Computed values

Within HSE06, hexagonal C3 In3 Sc1 (P63/mmc, no. 194) is found to have a calculated smallest direct gap of 1.000 eV.
tetragonal Ge1 Mn1 Pt1 (P42/mmc, no. 131) was studied in r2SCAN, where its density equals 10.02 g/cm³, its mean distance to the nearest neighbour equals 2.595 Å, its lattice constant a equals 4.090 Å, its lattice constant c equals 6.390 Å and its mean distance from the Ge site to its 10 nearest neighbours equals 2.834 Å.
Within PBE, Pt4Pd (R-3m) is found to have a bulk modulus of 231 GPa.
Within CHGNet 0.3.0 (machine-learned potential), orthorhombic Al4 As2 Ga1 P3 (Imm2, no. 44) (+3% biaxial strain in the (001) plane, other dimensions held) is found to have an energy relative to the unstrained cell of 15.19 meV/atom and a mean in-plane stress, positive in tension of 3.549 GPa.
Within LDA, beta-GaSe is found to have a volume of 23.6 Å³ per atom. In the lab, it shows a volume of 24.13 Å³/atom (diffraction).
Within r2SCAN+D3(BJ), MgSn2ZnO4 (P4mm) is found to have a calculated band gap of 1.55 eV.
orthorhombic Se5 Sn1 W1 (Pmn21, no. 31) (at 2.5 GPa) was studied in PET-OMat-S (machine-learned potential), where its volume equals 26.0 Å³ per atom.
rhombohedral Ba2 Bi1 O6 Ta1 (R-3, no. 148) (+1% uniaxial strain along [0001]) was studied in PBEsol, where its lattice constant a equals 6.070 Å, its lattice constant c equals 14.79 Å, its density equals 8.025 g/cm³, its mean distance to the nearest neighbour equals 2.174 Å, its shortest distance from O to its first shell of neighbours equals 1.997 Å and its longest distance from O to its first shell of neighbours equals 1.997 Å.
A sheet of ZrSnSe4 was studied in PBE+SOC, where its density of states within about 0.2 eV of the Fermi level equals 0.228 states/eV per atom.
Si3C2Ge (Cm) was studied in PET-OMat-S (machine-learned potential), where its formation energy equals 0.14 eV per atom.
Pb2HfTiO6 (P4mm) was studied in MACE-MPA-0 (machine-learned potential), where its volume equals 13.8 Å³ per atom.
trigonal Ag6 Co5 Cu1 (P3m1, no. 156) (-3.6% biaxial strain in the (10-10) plane) was studied in MACE-MPA-0 (machine-learned potential), where its energy relative to the unstrained cell equals 23.67 meV/atom and its mean in-plane stress, positive in tension equals -7.466 GPa.
Within PBEsol, a 2D sheet of Bi1 In1 Se2 Te1 (remark: doubtful) is found to have an ionization potential of 5.90 eV.
Within r2SCAN+D3(BJ)-ATM, monoclinic Ge1 O8 Si2 Sn1 (Pm, no. 6) (-0.75% biaxial strain in the (001) plane) is found to have a hole mass (harmonic mean over directions) of 1.421 m_e, an energy relative to the unstrained cell of 1.364 meV/atom and a mean in-plane stress, positive in tension of -3.181 GPa.
In3P2Sb (P3m1) was studied in PBE+D3(BJ), where its calculated band gap equals 0.00 eV.
Within PBE, HoMn4P2 (P42/mnm) is found to have a lattice constant a of 6.992 Å and a lattice constant c of 3.689 Å.
Within PBEsol, tetragonal Mn3 N1 Pt1 (P-4m2, no. 115) is found to have a volume of 11.3 Å³ per atom. Measurements on Mn3 N1 Pt1 (Pm-3m) find a volume of 12.53 Å³/atom (diffraction).
Within r2SCAN, orthorhombic Cs2 O3 V1 (Cmcm, no. 63) is found to have a net magnetic moment of 0.17 μB per atom.
NaFeO2 (P41212) was studied in PBEsol, where its largest spin moment on one atom equals 3.442 μB. Experiment gives NaFeO2 (β, Pna21) an ordered moment of 4.2 μB (for Fe, 290 K).
Within PBE+D3(BJ), trigonal Mo2 S1 Se2 Te1 (P3m1, no. 156) is found to have a calculated band gap of 0.44 eV.
tetragonal Ag1 Cs1 F2 (P4/mmm, no. 123) was studied in PET-MAD-S 1.6 (machine-learned potential), where its formation energy equals -1.79 eV per atom.
MnPS3 (C2/m) (+0.5% biaxial strain in the (001) plane) was studied in rev-vdW-DF2, where its lattice constant a equals 6.023 Å, its lattice constant b equals 10.45 Å, its lattice constant c equals 6.685 Å, its density equals 3.011 g/cm³, its mean distance to the nearest neighbour equals 2.152 Å and its shortest distance from S to its first shell of neighbours equals 2.046 Å. When MnPS3 (monoclinic layered, C2/m) is measured, a = 6.05, b = 10.52, c = 6.8 Å (powder, 300 K, diffraction, on the paper's own axes).
orthorhombic Si1 Sn1 (Pmma, no. 51) (-3.6% biaxial strain in the (100) plane) was studied in vdW-DF-C09, where its lowest optical phonon at the zone centre (negative if imaginary) equals 36.08 cm⁻¹.
Within MACE-MPA-0 (machine-learned potential), rhombohedral Co1 Pd1 Pt2 Si8 (R-3m, no. 166) is found to have a lowest optical phonon at the zone centre (negative if imaginary) of -35.32 cm⁻¹.